Simulation summary

Formula  Symmetry  Case  Method  Result  measured
tetragonal Pb4MgSSe4  I4mm, No. 107  -  PBE  volume per atom 28 Å3/atom  -
Mg2SnBr6  -  sheet  LDA  conduction band minimum below the vacuum level 3.8 eV  -
8H-SiC  P63mc  started as P63mc (form 1)  PBEsol  volume per atom 10 Å3/atom  volume 10.34 Å³/atom (8-layer polytype, diffraction)
orthorhombic Nb7MoN8  Pmmm, No. 47  -  BLYP  electronic density of states near the Fermi level (within about 0.4 eV) 0.532 states/eV per atom  -
tetragonal SiS2  P4_2/nmc, No. 137  -  PBE+D3(BJ)  lowest zone-centre optic mode frequency (negative when imaginary) 46.59 1/cm; relative permittivity εr (electronic contribution, averaged over directions) 5.350; n∞ (orientational average) 2.313  -
tetragonal SnZnCu2O4  P4mm, No. 99  at 4 GPa  r2SCAN+D3(BJ)  volume per atom 12 Å3/atom  -
orthorhombic ZrMg14Li  Amm2, No. 38  -  PBEsol  volume per atom 22 Å3/atom  -
Sb2Se2Te  -  sheet, -1.6% biaxial strain in its plane  LDA  theoretical direct band gap 0.962 eV  -